DFT results

Crystal & Symmetry & Case & Theory & Remark & Result & measured \\
\hline
Ge1 Si2 Sn1 & #160 & - & MACE-MPA-0 (machine-learned potential) & - & heat of formation 0.1 eV atom⁻¹ & - \\
Cr1 Si4 W1 & #12 & (100) facet, 7.7 Å film & PBEsol & doubtful & average nearest-neighbor distance 2.471 Å; height difference between the highest and lowest nuclei in the film 6.189 Å; shortest interatomic distance 2.423 Å & - \\
Co1 Ir2 & #71 & (100) facet, 5.3 Å film & PBEsol & - & average nearest-neighbor distance 2.489 Å; height difference between the highest and lowest nuclei in the film 3.715 Å; shortest interatomic distance 2.475 Å & - \\
LiSrN & P42/mmc & neutral N interstitial, 24-atom cell & r2SCANh & - & calculated max. energy gap near E$_F$ 0.643 eV; calculated gap between the highest occupied and lowest unoccupied levels 0.643 eV; M$_{tot}$ per cell 1 μB; maximum site-projected spin moment 0.174 μB & - \\
In1 Sb3 Te6 & - & chlorine dopant on a tellurium site (site 5 of 6) in a sheet, 1 in 12 & LDA & - & calculated max. energy gap near E$_F$ 0.298 eV; calculated gap between the highest occupied and lowest unoccupied levels 0.000 eV & - \\
Mo & Im-3m & - & PBEsol & - & mean atomic volume 15 Å³/atom & volume 15.58 Å³/atom (diffraction) \\
Bi2SeS2 & Pm & sheet, 1 layer & PBEsol+D3(BJ) & - & calculated band gap 1.0 eV & - \\
Ge3 La1 V1 & #194 & barium dopant on a lanthanum site, 1 in 6 & r2SCAN & - & N(E) within ~0.4 eV of E$_F$ 0.432 states/eV per atom & - \\
rutile TiO$_2$ & - & (001) facet, 4.4 Å film & r2SCAN & - & ionization energy 5.6 eV & ionisation energy 7.57 eV (single crystal, (001) face, UPS work function plus XPS valence-band edge) \\
Ge1 Si1 Ti1 & #15 & (010) facet, 8.4 Å film & PBEsol & - & calculated band gap 0.0 eV & - \\
Ba1 Sr4 & #166 & neutral missing strontium atom (next to 3 Ba and 9 Sr), 35-atom cell, Sr-rich & PBEsol & - & E$_f$ 1.1 eV & - \\
In1 N4 Sc3 & #12 & (010) facet, 6.4 Å film & PBEsol & - & electron affinity (EA) 3.2 eV & - \\
tetragonal Fe2As & P4/nmm & - & PBE & - & unit cell dimension a 3.687 Å; c 5.790 Å; density 7.874 g/cm3; average nearest-neighbor distance 2.413 Å; shortest interatomic distance 2.403 Å & a = 3.634, c = 5.985 Å (Cu2Sb type) \\
Mo1 Ru6 W1 & #38 & neutral missing ruthenium atom (site 1 of 4), under -4.5% of biaxial strain in the (11-20) plane, 32-atom cell & PBE & - & mean outward relaxation of the nearest neighbours around the defect -0.049 Å; maximum host-atom displacement 0.176 Å & - \\
CuPt-ordered InGaAs2 & R3m & Hg substituting for In, 1 in 7 & PBE+D3(BJ) & - & calculated gap between the highest occupied and lowest unoccupied levels 0.000 eV & - \\
Al1 Cu1 & #123 & (110) facet, 6.2 Å film & revPBE & - & N(E) within ~0.2 eV of E$_F$ 0.417 states/eV per atom & - \\
zircon (ZrSiO$_4$) & - & - & r2SCAN & - & calculated band gap 5.2 eV & band gap 7.1 eV (estimate from synchrotron-excited luminescence spectra) \\
As3 In6 P2 Sb1 & #157 & - & PBEsol & - & heat of formation -0.2 eV atom⁻¹ & - \\
Ge1 Si5 Sn2 & #8 & - & PBEsol & - & bulk modulus B 72 GPa & - \\
GaAlSb2 & P3m1 & (11-20) surface, 8.8 Å film & PBE & - & surface energy per unit area 0.4 J m-2 & - \\
Ge1 Si1 Ti2 & #12 & (100) facet, 8.7 Å film & LDA & - & workfunction 3.9 eV & - \\
Cd1 Cl2 & #166 & 2D form, 1 layer & rev-vdW-DF2 & - & calculated E$_g$^dir 3.844 eV & bulk Cd1 Cl2 (R-3m): band gap 6.4 eV (single crystal, near-normal-incidence reflectance) \\
C1 Cs1 N1 S1 & #62 & antimony dopant on a sulfur site, 12.5% Sb & r2SCAN+D3(BJ)-ATM & - & M$_{tot}$ per cell 1 μB; maximum site-projected spin moment 0.103 μB & - \\
C2 Si1 & #164 & (11$\bar{2}$0) facet, 4.4 Å film & PET-MAD-S 1.6 (machine-learned potential) & - & surface energy per unit area 2.1 J m-2 & - \\